First-principles data

compound	symmetry	system	experimental value	method	remark	result
Ag2HgGeS2Te2	Fmm2	-	-	r2SCAN	-	volume per atom 28 Å3/atom
GePb₂Te₃	P3̄m1	-	-	r2SCAN	-	heat of formation -0.3 eV atom⁻¹
AlGa₂N₂P	Cm	-	-	PBEsol	doubtful: the gap is so narrow that the bands may be inverted	effective mass of electrons 0.34 mₑ
MnAu5	P-62m	at 9 GPa	-	r2SCAN	-	DOS within ~0.2 eV of EF 0.338 states/eV per atom; DOS spin polarization near EF -22.30 %; highest spin moment of any atom 4.343 μB
HfS2	R-3m	-	-	vdW-DF	-	lowest optical-branch frequency at the BZ center (negative for an imaginary mode) 130.4 cm⁻¹
potassium azide (KN₃)	R3̄m	-	KN3 (I4/mcm): static permittivity = 6.9	r²SCAN+D3(BJ)-ATM	-	static dielectric constant 4
AgPdZr₄	I422	-	-	HSE06	-	heat of formation -0.2 eV atom⁻¹
Sc2InAlN4	R3m	-	-	r2SCAN	-	effective mass of electrons 0.48 mₑ
MoCrSi₄C₆	P3m1	-	-	PBEsol	-	DOS within ~0.4 eV of EF 0.286 states/eV per atom; DOS spin polarization near EF 15.16 %; highest spin moment of any atom 1.674 μB
InGeScTe3	C2	-	-	PBEsol	-	highest zone-center phonon frequency of the computed cell 216.3 cm⁻¹
FeRuSc₂	P4/mmm	-	-	PBEsol	-	heat of formation -0.3 eV atom⁻¹
LuCsO₂	P6₃/mmc	-	-	HSE06+BSE	-	BSE refractive index at 589 nm 2.039
MoWNb₂	F4̄3m	-	-	r2SCAN	-	volume per atom 17 Å3/atom
SnGe₃S₄	Pm	-	Ge0.75Sn0.25S (Pnma): smallest direct gap = 1.43 eV (nanostructure, diffuse reflectance)	evGW0@PBEsol	-	calculated lowest direct bandgap 1.714 eV
NaC2O2	C2/m	-	-	PBEsol	-	static dielectric constant 6
Ge7Si3	Imm2	-	-	PBEsol	-	G_VRH 53.95 GPa; Hill-averaged Young's modulus 130.8 GPa; νH 0.212; hardness (Vickers, empirical estimate) 8.147 GPa; polycrystalline longitudinal sound velocity 5.728 km s⁻¹